tetragonal Pd₄Ag₂ZnGa (No. 123) by HSE → volume 15.3 Å³ per atom
hexagonal V₂GaB (No. 194) by GGA-PBEsol (remark: without LO-TO splitting) → top optical phonon 712 cm⁻¹
orthorhombic CO₂ (No. 60) by vdW-DF3-opt2 (remark: without LO-TO splitting) → top optical phonon 2400 cm⁻¹ [measured: CO2 (alpha-CO2 (cubic), Pa-3): highest zone-centre phonon 2344 cm⁻¹ (film, 65 K, infrared transmission spectroscopy)]
cubic RbCaH₃ (No. 221) by evGW@r²SCAN → calculated band gap 7.35 eV
TiN2O6F2 (P-3m1) by r²SCAN+D3(BJ) (remark: doubtful) → hole mass (harmonic mean over directions) 2.137 m_e
trigonal Er₂CF₂ (No. 164) by PBEsol+SOC → net moment 1.13 μB per atom
tetragonal Co₈Ni (No. 139) by r²SCAN → lattice constant a 7.448 Å, lattice constant c 3.503 Å, density 9.060 g/cm³, mean distance to the nearest neighbour 2.479 Å
monoclinic Mg₂Fe₂Ge₂N (No. 12), +1% biaxial strain in the (010) plane by r²SCAN → volume 14.2 Å³ per atom
monoclinic VTa₂Se₄ (No. 12) by GGA-PBEsol → volume 18.8 Å³ per atom
anti-La2O3-type Mg₃N₂, -1.5% biaxial strain in the (11-20) plane by MACE-MPA-0 (machine-learned potential) → volume 11.4 Å³ per atom
tetragonal K₂CdSiSe₄ (No. 121) by r²SCAN → mean electron mass 0.24 electron masses
orthorhombic Mn₃Cu (No. 59) by GGA-PBEsol (remark: doubtful) → density 8.870 g/cm³, mean distance to the nearest neighbour 2.445 Å, lattice constant a 3.990 Å, lattice constant b 4.964 Å, lattice constant c 4.316 Å, mean distance from the Mn site to its 12 nearest neighbours 2.471 Å
orthorhombic Gd₄SnPTe₂ (No. 74), C2/m order with 46% unlike pairs by HSE → net moment 3.56 μB per atom
tetragonal CrCo₂Ir₂ZnGa₂ (No. 99) by HSE → calculated band gap 0.00 eV
monoclinic Ir₂SbAsS₂ (No. 4), +6.75% shear strain between [100] and [010] by HSE (remark: doubtful) → mean electron mass 0.46 electron masses
tetragonal Ti₃Cr₂C₂N₃ (No. 107) by PET-OMat-S (machine-learned potential) → lowest optical phonon at the zone centre (negative if imaginary) 74.92 cm⁻¹
orthorhombic TiAlMo₅ (No. 42), at 3 GPa by r²SCAN → density of states within about 0.2 eV of the Fermi level 0.666 states/eV per atom
rhombohedral C₃H₁₂GaN (No. 160), at 8 GPa by rVV10 (remark: doubtful) → hole mass (harmonic mean over directions) 1.014 m_e
trigonal Ge₂Ga₂S₅ (No. 164) by r²SCAN+rVV10 → density of states within about 0.2 eV of the Fermi level 0.098 states/eV per atom
BaPbTi2O6 (Amm2) by GGA-PBEsol → volume 12.5 Å³ per atom
triclinic C₁₄H₈Hg₂I₄S₆ (No. 2), +0.75% biaxial strain in the (001) plane by r²SCANh → calculated band gap 2.67 eV
orthorhombic Sr₂V₂O₇ (No. 63) by MACE-MPA-0+D3(BJ) (machine-learned potential) → volume 12.2 Å³ per atom [measured: Sr2V2O7 (P41): volume 14.50 Å³/atom (diffraction)]
tetragonal Ir₄CoAl₅ (No. 123), +1.2% biaxial strain in the (001) plane by SevenNet-0 (machine-learned potential) → volume 13.3 Å³ per atom
tetragonal AuCu₂GaS₄ (No. 121) by optB88-vdW → reflectance at 589 nm 4.313 %, refractive index at 589 nm 1.457, extinction coefficient at 589 nm 0.232, refractive index at 193 nm 2.126, extinction coefficient at 193 nm 1.453
tetragonal Nb₂Co₂SiGe (No. 115), -1.2% uniaxial strain along [001] by WC → calculated smallest direct gap 1.175 eV
hexagonal Pu₂Co (No. 189) by DFT-LDA → net moment 3.42 μB per atom
orthorhombic ZrFeH (No. 51) by SOGGA (remark: doubtful: it includes the strain energy of another functional's geometry) → energy of formation -0.34 eV per atom
InGa2BAs4 (P-4m2) by GGA-PBEsol → energy of formation -0.04 eV per atom
BAl6As6Sb (R3m) by MACE-MPA-0 (machine-learned potential) → volume 23.0 Å³ per atom
orthorhombic Zn₄SSe₃ (No. 26) by r²SCAN → energy relative to the Pmn21 order 0.730 meV/atom
ScSiSe3 (R-3), +3% biaxial strain in the (0001) plane by HSE06+D3 → strain normal to the (0001) plane -1.671 %
NiO, 2D slab, on the lattice of SnO by GGA-PBEsol → spin polarisation near the Fermi level -28.67 %